According to non-SCC DFTB (tight binding), 2H-carborundum (No. 186) (remark: without LO-TO splitting) has a top optical phonon of 785 cm⁻¹. When SiC (3C (zinc blende), F-43m) is measured, the highest zone-centre phonon is 797.5 cm⁻¹ (292 K, FTIR reflectance).

At the SevenNet-0 (machine-learned potential) level, Ba2O6RuSn (No. 123) (remark: not the ground state; without LO-TO splitting) shows a top optical phonon of 620 cm⁻¹.

At the PBE+D3(BJ) level, PbSnO2 (P4/nmm) (remark: without LO-TO splitting) shows a top optical phonon of 482 cm⁻¹.

At the DFT (PBE) level, ScAlN2 (P3m1) (at 6 GPa) (remark: without LO-TO splitting) shows a top optical phonon of 680 cm⁻¹.

According to LAK, B1 aluminium nitride (remark: without LO-TO splitting) has a top optical phonon of 484 cm⁻¹. In the lab, AlN (F-43m) shows a highest zone-centre phonon of 646 cm⁻¹ (film, infrared spectroscopic ellipsometry).

At the rSCAN level, tellurium-I (remark: without LO-TO splitting) shows a top optical phonon of 141 cm⁻¹. In the lab, Te (P3121) shows a highest zone-centre phonon of 142 cm⁻¹ (crystalline tellurium, Raman scattering).

At the DFT (PBEsol) level, ordered GaP0.25Sb0.75 (No. 115) (remark: without LO-TO splitting) shows a top optical phonon of 309 cm⁻¹.

According to PET-MAD-S 1.6 (machine-learned potential), Sc3InGa2N6 (C2) (remark: without LO-TO splitting) has a top optical phonon of 658 cm⁻¹.

According to PET-OMat-S (machine-learned potential), Ge4PdPt3 (No. 6) (remark: without LO-TO splitting) has a top optical phonon of 237 cm⁻¹.

According to PET-OMat-S (machine-learned potential), Hf2NbO8W (No. 8) (remark: doubtful: it relaxed to a cell whose proportions differ from the given one's by over 8%; without LO-TO splitting) has a top optical phonon of 755 cm⁻¹.

According to MACE-MPA-0 (machine-learned potential), ordered MgS0.5Se0.5 (No. 123) (uniaxial strain ε = -0.75% along [110]) (remark: without LO-TO splitting) has a top optical phonon of 252 cm⁻¹.

At the PET-OMat-S (machine-learned potential) level, As2Se3V3 (No. 189) (remark: not the ground state; without LO-TO splitting) shows a top optical phonon of 298 cm⁻¹.

According to PET-OMat-S+D3(BJ) (machine-learned potential), Hg4Te3Se (P-43m) (on the lattice of Cd4Te3Se) (remark: without LO-TO splitting) has a top optical phonon of 154 cm⁻¹.

According to DFT (PBE), PbZnSe2 (P3m1) (remark: without LO-TO splitting) has a top optical phonon of 191 cm⁻¹.

At the PBE+D3(BJ) level, 3R-molybdenum(IV) sulfide (under 0.5 GPa pressure) (remark: without LO-TO splitting) shows a top optical phonon of 464 cm⁻¹. In experiments on MoS2 (P63/mmc) at ambient pressure, the highest zone-centre phonon is 470 cm⁻¹ (300 K, infrared reflectivity).

At the DFT (r2SCAN) level, wurtzite magnesium selenide (remark: without LO-TO splitting) shows a top optical phonon of 295 cm⁻¹.

At the PET-OMat-S (machine-learned potential) level, Ca2Hg2CSe (P-6) (remark: without LO-TO splitting) shows a top optical phonon of 302 cm⁻¹.

According to DFT (PBEsol), Cd3Hg3Se8Zn2 (No. 35) (+0.8% (001) biaxial strain) (remark: without LO-TO splitting) has a top optical phonon of 207 cm⁻¹.

At the MACE-MPA-0+D3(BJ) (machine-learned potential) level, Zr2PbSiO8 (I-4) (remark: without LO-TO splitting) shows a top optical phonon of 767 cm⁻¹.

According to MACE-MPA-0 (machine-learned potential), gallium orthoniobate (No. 119) (remark: without LO-TO splitting) has a top optical phonon of 621 cm⁻¹.

At the DFT (PBEsol) level, cooperite (platinum monosulfide) (remark: without LO-TO splitting) shows a top optical phonon of 475 cm⁻¹.

At the DFT (LDA) level, SiSn (Pmma) (-2% uniaxial strain along [010]) (remark: without LO-TO splitting) shows a top optical phonon of 409 cm⁻¹.

At the rev-vdW-DF2 level, cadmium(II) chloride (No. 166) (remark: without LO-TO splitting) shows a top optical phonon of 224 cm⁻¹.

At the SevenNet-l3i5 (machine-learned potential) level, Co2FePt (No. 8) (remark: without LO-TO splitting) shows a top optical phonon of 296 cm⁻¹.